First-principles data

Crystal	Space group	Case	Method	Remark	Highest phonon wavenumber at q = 0 (without LO–TO splitting) [cm⁻¹]	experiment
anatase-type tin(IV) oxide	-	fixed ZrO₂ cell	DFT-PBE	without LO-TO splitting	693	unstrained SnO2 (rutile (cassiterite), P42/mnm): highest zone-centre phonon = 773 cm⁻¹ (Raman)
titanium tantalum niobium nitride (TiTaNbN₃)	Imm2, No. 44	-	SevenNet-0 (machine-learned potential)	without LO-TO splitting	455	-
HfSi₇C₈	P3m1, No. 156	-	PET-OMAD-S (machine-learned potential)	without LO-TO splitting	897	-
In₂GaSb₂As	Imm2, No. 44	-	MACE-MPA-0 (machine-learned potential)	without LO-TO splitting	204	-
wurtzite SiGe	P63mc	-	DFT-r2SCAN	without LO-TO splitting	412	Si0.5Ge0.5 (diamond-type random alloy, Fd-3m): highest zone-centre phonon = 490 cm⁻¹ (film, 300 K, Raman scattering)
1T-hafnium(IV) selenide	P3̄m1, No. 164	(0001) biaxial strain, ε = -1%	PBE+D3(BJ)	without LO-TO splitting	224	-
intermetallic FeAu₂Ni	P4/mmm, No. 123	-	PET-OMat-S (machine-learned potential)	not the ground state; without LO-TO splitting	205	-
KSrCO₃F	P6̄m2, No. 187	-	DFT-r2SCAN	without LO-TO splitting	1442	-
GaBAsP	R3m, No. 160	uniaxial strain ε = +1.5% along [11̄00]	DFT (LDA)	without LO-TO splitting	725	-
YPb3	Pm-3m	on the lattice of CaPb3	PET-OMat-S (machine-learned potential)	without LO-TO splitting	101	-
hafnium niobium oxide (HfNbO₄)	Pc, No. 7	-	MACE-MPA-0 (machine-learned potential)	without LO-TO splitting	630	-
ordered Sc₀.₈In₀.₂N	I4/mmm, No. 139	-	SevenNet-l3i5+D3(BJ) (machine-learned potential)	without LO-TO splitting	594	-
Cd2STe	P-4m2	+1.5% biaxial strain in the (110) plane	DFT (LDA)	without LO-TO splitting	267	-
lanthanum yttrium gallium oxide (LaYGa₂O₆)	R32, No. 155	-	MACE-MPA-0 (machine-learned potential)	without LO-TO splitting	672	-
beta-quartz germanium(IV) oxide	P6₂22, No. 180	-	DFT (LDA)	without LO-TO splitting	1028	GeO2 (rutile, P42/mnm): highest zone-centre phonon = 870 cm⁻¹ (single crystal, nonpolarized backscattering Raman)
VN	Fm-3m	-	GFN1-xTB (tight binding)	without LO-TO splitting	350	-
Al₃SbAs₂	I4̄m2, No. 119	-	PBE+D3(BJ)	without LO-TO splitting	370	-
Sb₂Te₃ (diantimony tritelluride)	-	2D sheet, in-plane εxx = εyy = -3%	CHGNet 0.3.0 (machine-learned potential)	without LO-TO splitting	122	-
Hg4SSe3	P3m1	-	PET-OMat-S (machine-learned potential)	without LO-TO splitting	228	-
hexagonal diamond Si	P63/mmc	+2.4% uniaxial strain along [0001]	GFN1-xTB (tight binding)	without LO-TO splitting	431	unstrained Si (4-layer polytype, P63/mmc): highest zone-centre phonon = 516 cm⁻¹ (powder, Raman at room temperature)
ZnBAlS₄	I4̄, No. 82	-	PET-MAD-S 1.6+D3(BJ) (machine-learned potential)	without LO-TO splitting	647	-
LiInO2	I41/amd	-3.6% biaxial strain in the (001) plane, other dimensions held	PBE+D3	without LO-TO splitting	619	-
InB₂N₃	R3̄c, No. 167	-	rev-vdW-DF2	without LO-TO splitting	1127	-
Hf₂N₂S	P6₃/mmc, No. 194	(0001) biaxial strain, ε = -4.5%	revPBE	without LO-TO splitting	676	-
intermetallic MgAg₄Sn	F4̄3m, No. 216	-	MACE-MPA-0 (machine-learned potential)	without LO-TO splitting	216	-
CoF₂ (cobaltous fluoride)	P4₂/mnm, No. 136	-	DFT-PBEsol	without LO-TO splitting	465	-
α-elemental tin	-	+1.5% biaxial (001) strain at constant perpendicular cell length	GFN1-xTB (tight binding)	without LO-TO splitting	208	Sn (diamond cubic (alpha-Sn), Fd-3m): highest zone-centre phonon = 198 cm⁻¹ (film, 300 K, Raman spectroscopy)
CaB6	Pm-3m	-	DFT-PBEsol	without LO-TO splitting	1302	highest zone-centre phonon = 1291 cm⁻¹ (13 K, Raman scattering)
Hf2Ta3C5	R-3m	-	PET-OMat-S (machine-learned potential)	without LO-TO splitting	669	-
scandium aluminum nitride (Sc₆AlN₇)	Immm, No. 71	-	SevenNet-0+D3(BJ) (machine-learned potential)	without LO-TO splitting	711	-
B₂PN	P4̄m2, No. 115	-	PET-OMAD-S (machine-learned potential)	without LO-TO splitting	904	-
calcium aluminum zirconium oxide (CaAl₂ZrO₆)	R32, No. 155	-	MACE-MPA-0+D3(BJ) (machine-learned potential)	without LO-TO splitting	792	-